ScTa3Zr2 (space group P-62m) by sX-LDA => computed band gap 0.00 eV
La4Pd2Zn2BC (space group I4/mmm), uniaxial strain ∥ [100]: -1.2% by rVV10 => computed band gap 0.00 eV
Ga3AlPAs3 (space group Amm2), ε_biax = +1.5% in the (001) plane, all other strains zero by hybrid DFT (HSE06) => computed band gap 1.49 eV
NaBHfO4 (space group I-4), in the unit cell of NaBTiO4 by HISS => computed band gap 7.10 eV
NbRh2Hg (space group I4/mmm), -2% biaxial strain in the (001) plane by hybrid DFT (HSE06) => computed band gap 0.00 eV
V-Ni compound V4Ni (space group C2/m), in the unit cell of V4Rh by DFT (r2SCAN) => computed band gap 0.00 eV
wurtsalt ZnZrN2 by TASK => computed band gap 2.90 eV
Ca2Cd3Se4Te (space group Cm), +2.25% uniaxial strain along [100] by optB88-vdW => computed band gap 0.49 eV
palladium platinum germanide (Pd4Pt2Ge3) (space group Amm2) by hybrid DFT (HSE06) => computed band gap 0.00 eV
Ge5SSe3Te (space group R3m) by GW (G0W0@r2SCAN) => computed band gap 0.32 eV
Sr2Ag3AuAl6 (space group P-6m2) by r2SCAN+SOC => computed band gap 0.00 eV
lanthanum arsenate (space group I41/a) by WC => computed band gap 3.66 eV
calcium pyrotantalate (space group Fd-3m), pressure: 7.5 GPa by DFT (PBEsol) => computed band gap 2.41 eV
AlBP2 (space group R3m), +2% strain along [0001], no Poisson relaxation by rSCAN => computed band gap 0.76 eV
silicon dichloride (space group Pnma) by evGW@r2SCAN => computed band gap 4.60 eV
V-Co-Al compound VCo3Al2 (space group P4/mmm), uniaxial strain ∥ [001]: +2.4% by TASK => computed band gap 0.00 eV
La4Se3O4 (space group Amm2) by HISS => computed band gap 2.35 eV; vs observed: band gap = 1.89 eV (diffuse reflectance)
SnS2 (space group R-3m), +1.5% uniaxial strain along [1-100] by HSE06+D3(BJ) => computed band gap 2.03 eV; vs observed: unstrained SnS2 (P-3m1): band gap = 2.28 eV (single crystal, 300 K, indirect, XPS and IPES)
Sr2FeO2F2 (space group I4/mmm), -2.4% uniaxial strain along [110] by hybrid DFT (HSE06) (remark: doubtful) => computed band gap 1.80 eV
K6OTe2 (space group Fm-3m) by GW (G0W0@HSE06) => computed band gap 2.78 eV
W2Mo2Te5SSe2 (space group Pm) by PBEsol+DMFT => computed band gap 0.69 eV
Cu-Au-Ag-In compound CuAuAgIn (space group P42/mmc) by hybrid DFT (HSE06) => computed band gap 0.00 eV
cesium silver fluoride (Cs3AgF6) (space group P-1), pressure: 4 GPa by DFT (r2SCAN) (remark: doubtful: the cells may be in different spin or electronic states, so their differences needn't come from the stated change) => computed band gap 0.56 eV
gallium scandium indium nitride (GaScIn2N4) (space group Cm), (100)-plane biaxial strain: -1% by DD-r2SCANH => computed band gap 2.45 eV
InGa3P2As2 (space group P3m1), pressure: 2 GPa by RS-DDH => computed band gap 1.33 eV
In3GaS3Se3 (space group R3), (0001)-plane biaxial strain: -1% by DFT (LDA) => computed band gap 0.00 eV
Cd2AsP3 (space group C2) by B1WC => computed band gap 1.37 eV
Mg5S3Se2 (space group Cm), +2.4% biaxial strain in the (001) plane by DFT (PBEsol) => computed band gap 2.74 eV
Ru-Pt-Al compound RuPt2Al4 (space group R-3m), +2% strain along [0001], no Poisson relaxation by HSE12s+SOC => computed band gap 0.00 eV
calcium indium tin oxide (CaIn2SnO6) (space group R3), (10-10)-plane biaxial strain: -0.75% by HISS => computed band gap 4.36 eV
ordered CdS0.6Se0.4 (space group Immm) by hybrid DFT (HSE06) (remark: doubtful) => computed band gap 0.66 eV
Ga2PAs (space group P3m1), -1% biaxial strain in the (0001) plane by hybrid DFT (HSE06) => computed band gap 1.76 eV; vs observed: unstrained Ga2PAs (alloy, F-43m): band gap = 2.0 eV (300 K)